Simulation summary

Calculations on Bi2Zn3S2Cl8 (C2/m) (biaxial ε∥ = -1%, (001) plane) with PBE+D3(BJ) yield a length of lattice vector a of 12.27 Å, a b-axis lattice constant of 7.142 Å, a c lattice constant of 9.011 Å, a mass density of 4.553 g/cm3, a mean nearest-neighbour distance of 2.545 Å and a minimum distance from Bi to its nearest neighbors of 2.666 Å.
With PBE, we obtain for MoTiS3Se (P3m1) (-1.5% uniaxial deformation along [11-20]) a DOS within ~0.2 eV of EF of 0.206 states/eV per atom.
With MACE-MPA-0 (machine-learned potential), we obtain for cubic spinel cupric chromite a mean atomic volume of 11 Å³ per atom. When CuCr2O4 (I41/amd) is measured, the volume is 10.13 Å³/atom (295 K, diffraction).
With PBE, we obtain for elemental rhodium (P6_3/mmc) a DOS within ~0.2 eV of EF of 1.558 states/eV per atom.
With PBE, we obtain for wurtzite carborundum (remark: doubtful: it includes the strain energy of another functional's geometry) an E_form of -0.3 eV/atom. In experiments on SiC (phase not stated), the formation enthalpy is -65.3 kJ/mol, or -0.338 eV/atom (298 K, marked uncertain).
With PBEsol, we obtain for calcium difluoride (Pnnm) a mh* (harmonic average over directions) of 4.611 m0.
With PET-MAD-S 1.6 (machine-learned potential), we obtain for SnGeSi4 (Imm2) (+1% biaxial strain in the (001) plane) an E(ε) − E(0) of 1.712 meV atom⁻¹ and an average in-plane stress (tensile positive) of 1.186 GPa.
Calculations on B1 zinc monoxide (biaxial ε∥ = +4.5%, (001) plane) with LDA yield an E(ε) − E(0) of 30.43 meV atom⁻¹ and an average in-plane stress (tensile positive) of 10.36 GPa.
With rev-vdW-DF2, we obtain for AlMoGeN (P-6m2) (at 1.5 GPa) a length of lattice vector a of 2.870 Å, a mass density of 6.347 g/cm3, a mean nearest-neighbour distance of 2.362 Å and a Mo-site bond length averaged over the 3 nearest neighbours of 2.086 Å.
With PBE, we obtain for Pd2PtVSi4 (Pm) an E_form of -0.5 eV/atom.
With vdW-DF-C09, we obtain for D022 TaAl3 (I4/mmm) a DOS within ~0.2 eV of EF of 0.155 states/eV per atom and an average Fermi velocity of 3.438 10⁵ m/s.
With EAM (force field), we obtain for Mo6Ti (Fmmm) (-2.4% biaxial strain parallel to (010), zero out-of-plane strain) an E(ε) − E(0) of 33.11 meV atom⁻¹ and an average in-plane stress (tensile positive) of -14.81 GPa.